{"formula": "double perovskite Ba2LuTaO6", "xc": "r²SCAN", "remark": "without LO-TO splitting", "highest-frequency Γ mode without LO–TO splitting [cm⁻¹]": 825}
{"formula": "Mn2FeB2", "sg": "Cmmm, #65", "xc": "r²SCAN", "remark": "without LO-TO splitting", "highest-frequency Γ mode without LO–TO splitting [cm⁻¹]": 820}
{"formula": "CsZn2BO3Cl2", "sg": "R32", "case": "-1.5% biaxial strain in the (0001) plane", "xc": "HSE", "remark": "without LO-TO splitting", "highest-frequency Γ mode without LO–TO splitting [cm⁻¹]": 1297}
{"formula": "Mo2RhCo", "sg": "Pmmm, #47", "case": "uniaxial [001] strain of +1.2%", "xc": "r²SCAN", "remark": "without LO-TO splitting", "highest-frequency Γ mode without LO–TO splitting [cm⁻¹]": 230}
{"formula": "CsScTe2", "sg": "Ama2, #40", "xc": "r²SCAN", "remark": "without LO-TO splitting", "highest-frequency Γ mode without LO–TO splitting [cm⁻¹]": 317}
{"formula": "MoAl2", "sg": "Cmmm, #65", "xc": "r²SCAN", "remark": "without LO-TO splitting", "highest-frequency Γ mode without LO–TO splitting [cm⁻¹]": 416}
{"formula": "AuInSn", "sg": "P2/m, #10", "xc": "GGA-PBEsol", "remark": "without LO-TO splitting", "highest-frequency Γ mode without LO–TO splitting [cm⁻¹]": 144}
{"formula": "Ca2GaSbO6", "sg": "C2/m, #12", "xc": "SevenNet-0+D3(BJ) (machine-learned potential)", "remark": "without LO-TO splitting", "highest-frequency Γ mode without LO–TO splitting [cm⁻¹]": 748}
{"formula": "CuC2N3", "sg": "Cmcm, #63", "xc": "r2SCAN+D3(BJ)", "remark": "without LO-TO splitting", "highest-frequency Γ mode without LO–TO splitting [cm⁻¹]": 2405, "experiment": "highest zone-centre phonon = 2294 cm⁻¹ (powder, Raman and infrared spectroscopy)"}
{"formula": "In4GaP4As", "sg": "I-4m2, #119", "case": "at 0.5 GPa", "xc": "HSE", "remark": "without LO-TO splitting", "highest-frequency Γ mode without LO–TO splitting [cm⁻¹]": 349}
{"formula": "3R-TaS2", "case": "uniaxial [0001] strain of -1%", "xc": "rVV10", "remark": "without LO-TO splitting", "highest-frequency Γ mode without LO–TO splitting [cm⁻¹]": 386, "experiment": "unstrained TaS2 (2H, P63/mmc): highest zone-centre phonon = 404 cm⁻¹ (single crystal, 300 K, Raman spectroscopy)"}
{"formula": "Mg5HgSe4Te2", "sg": "P3m1, #156", "xc": "SevenNet-0 (machine-learned potential)", "remark": "without LO-TO splitting", "highest-frequency Γ mode without LO–TO splitting [cm⁻¹]": 282}